Br2ClCsPb (space group #123), -1% equibiaxial strain in (110) by PET-MAD-S 1.6 (machine-learned potential) (remark: without LO-TO splitting) -> top optical phonon 146 cm-1
cementite (iron carbide) (space group #62) by DFT-r2SCAN -> energy of formation 0.13 eV/atom; vs experimental value: formation enthalpy 25.1 kJ/mol (298 K)
Mn2SeSO8 (space group Amm2), +1% biaxial strain in the (001) plane by DFT-r2SCAN -> hole mass (harmonic mean over directions) 1.240 m_e, largest spin moment on one atom 4.582 μB, energy relative to the unstrained cell 0.850 meV/atom, mean in-plane stress, positive in tension 1.394 GPa
ordered MnZr0.5Ti0.5O3 (space group #146), +1.5% equibiaxial strain in (0001) by DFT (LDA) -> lattice constant a 5.258 Å, lattice constant c 13.71 Å, density 5.235 g/cm³, mean distance to the nearest neighbour 1.984 Å, shortest distance from Ti to its first shell of neighbours 1.902 Å, longest distance from Ti to its first shell of neighbours 2.073 Å
ordered Cd0.2Zn0.8O (space group #8) by MACE-MPA-0 (machine-learned potential) -> lowest optical phonon at the zone centre (negative if imaginary) 63.83 cm⁻¹
CaTiO3 (space group Pm-3m), on the lattice of SrTiO3 by DFT-HSE06 -> computed smallest direct gap 3.737 eV; vs experimental value: unstrained CaTiO3 (orthorhombic perovskite, Pnma): smallest direct gap 3.5 eV (Gamma-Gamma, approximate)
MgS2 (space group #166) by GW (G0W0 from PBE) -> computed band gap 2.43 eV
ruthenium (Ru) by DFT-PBEsol -> density of states within about 0.2 eV of the Fermi level 0.791 states/eV per atom, mean Fermi velocity 6.595 10⁵ m/s, shear modulus (Hill average) 220.7 GPa, Young's modulus (Hill average) 547.2 GPa, elastic constant C11 635.5 GPa, elastic constant C12 200.2 GPa; vs experimental value: shear modulus 190.9 GPa (single crystal, 295 K), Young's modulus 414 GPa (hcp, 293 K, static), C11 562.6 GPa (hcp, single crystal, 298 K), C12 187.8 GPa (hcp, single crystal, 298 K, adiabatic)